Within DFT (LDA), orthorhombic CsInSe (space group Cmcm) (remark: doubtful: it includes the strain energy of another functional's geometry) is found to have a ΔE_f of -0.82 eV per atom. Within r²SCAN+rVV10, monoclinic ZrHf2S2Se4 (space group C2/m) (remark: doubtful) is found to have a m_e* of 0.52 mₑ. tetragonal BaWS4 (space group I41/a) was studied in hybrid DFT (HSE06), where its calculated energy band gap equals 2.31 eV. orthorhombic Cs2AuCl (space group Cmcm) ((001)-plane biaxial strain: +2.4%) was studied in hybrid DFT (HSE06), where its calculated minimum direct band gap equals 0.900 eV, its strain energy per atom equals 2.910 meV/atom and its ⟨σ_∥⟩ (tension positive) equals 0.435 GPa. Within hybrid DFT (HSE06), monoclinic Mn2AuC (space group C2/m) is found to have a density of states within about 0.4 eV of the Fermi energy of 0.274 states/eV per atom, a spin polarisation near the Fermi level of 3.09 % and a highest spin magnetic moment among all atomic sites of 3.542 Bohr magnetons. tetragonal LiNa2BN2 (space group I4/mmm) was studied in DFT-PBEsol, where its ΔE_f equals -0.44 eV per atom. Within DFT (r2SCAN), Ba4ZrSnO8 (space group Cmmm) is found to have an average nearest-neighbor distance around Sn (CN = 6) of 2.081 Å. tetragonal VNi (space group P4/mmm) was studied in hybrid DFT (HSE06), where its mean atomic volume equals 11.5 Å³/atom. Within DFT-PBEsol, AgCd2GaSe4 (space group I-42m) is found to have a Debye temperature (elastic) of 194.8 K. Measurements on unstrained Ag0.5Ga0.5Ge0.5Se2 (alloy, I-42d) find a band gap of 2.01 eV (UV-Vis diffuse reflectance). Within evGW0@r²SCAN, AgGaGeSe4 (space group I-4) (+2.4% uniaxial strain along [100]) is found to have a calculated minimum direct band gap of 2.418 eV. Within PET-MAD-S 1.6 (machine-learned potential), In4Al2N5P (space group P3m1) is found to have a min. optical phonon freq. at Γ (imag. as negative) of 45.27 1/cm. Experiment gives unstrained ZnO (P63mc) a highest zone-centre phonon of 551.7 cm⁻¹ (single crystal, 10 K, inelastic neutron scattering). rock-salt ZnO (space group Fm-3m) (+0.5% uniaxial strain along [001]) was studied in DFT-PBEsol (remark: without LO-TO splitting), where its maximum zone-center phonon frequency (no LO-TO splitting) equals 243 1/cm. Experimentally, CuGaSe2 (I-42d) has a bulk modulus of 71 GPa (chalcopyrite). Within DFT (r2SCAN), chalcopyrite CuGaSe2 (space group I-42d) is found to have an incompressibility of 70 GPa. trigonal MgCd2Se3 (space group P3m1) was studied in DFT-PBEsol, where its mean atomic volume equals 27.5 Å³/atom. Within DFT (r2SCAN), trigonal Ge3C (space group P3m1) ((10-10)-plane biaxial strain: -2.4%) is found to have a mean atomic volume of 16.6 Å³/atom. Within vdW-DF2, trigonal Ga2Al2N3P (space group P3m1) ((0001)-plane biaxial strain: -0.8%) is found to have a density of states within about 0.2 eV of the Fermi energy of 0.057 states/eV per atom, a strain energy per atom of 1.623 meV/atom and a ⟨σ_∥⟩ (tension positive) of -2.287 GPa.